Formula; Symmetry; System; Method; Remark; Result; expt.
nickel disulfide (NiS2); P6_3mc; uniaxial strain ∥ [11-20]: -3.6%, transverse dimensions constant; optB86b-vdW; -; theoretical electronic band gap 0.00 eV; unstrained NiS2 (cubic pyrite, Pa-3): band gap 0.3 eV (300 K, optical studies)
LiBa4Bi3O12; Im-3m; -; DD-r2SCANH; -; theoretical electronic band gap 2.53 eV; -
zinc indium selenide (ZnIn2Se4); R3m; biaxial ε∥ = +3%, (0001) plane; HSE06+D3; -; "theoretical smallest direct gap 0.725 eV; E_strained − E_unstrained 15.15 meV atom⁻¹; mean in-plane stress σ∥ (positive = tensile) 2.999 GPa"; unstrained ZnIn2Se4 (alloy, I-42m): smallest direct gap 1.82 eV
Co2S; Cmcm; -; LDA; -; average DOS within approximately ±0.2 eV of the Fermi level 0.968 states/eV per atom; -
ordered Hf0.5Ti0.5Te2; C2/m; -; HSE06+D3(BJ); -; average DOS within approximately ±0.4 eV of the Fermi level 0.253 states/eV per atom; -
Mg2GeS4; Fd-3m; -; TASK; -; electron effective mass m* 0.22 m0; -
FeCoMn4; P2_1/m; constrained to the FeCoNi4 lattice; PBEsol; doubtful; total magnetic moment per atom 0.06 μ_B/atom; -
K5AgAs2; R-3m; -; r2SCAN; -; enthalpy of formation -0.48 eV atom⁻¹; -
Sn3TiTeSe7; Cm; -; LDA; -; theoretical electronic band gap 0.00 eV; -
AlNb2Mo; Immm; -; RPA@r2SCAN; -; enthalpy of formation -0.14 eV atom⁻¹; -
PtSn4; P3_121; -; HSE06; -; theoretical electronic band gap 0.00 eV; PtSn4 (orthorhombic PtSn4 type, Ccce): band gap 0 eV (metallic, no gap)
C4F6; R-3m; under 6 GPa; HSE06+D3; -; theoretical electronic band gap 7.37 eV; -
WAg; Pm-3m; under 6 GPa; r2SCAN; -; "average DOS within approximately ±0.2 eV of the Fermi level 1.156 states/eV per atom; mean magnitude of the group velocity on the Fermi surface 4.013 10⁵ m/s"; -
C12H4F4Cl2O2; P-1; -; rVV10; -; average volume per atom 12.3 Å³ per atom; -
Zn6SSe2Te3; Pmm2; -; r2SCAN; -; average volume per atom 25.0 Å³ per atom; -
Ni2SiS4; Fd-3m; -; r2SCAN; -; average DOS within approximately ±0.4 eV of the Fermi level 0.752 states/eV per atom; -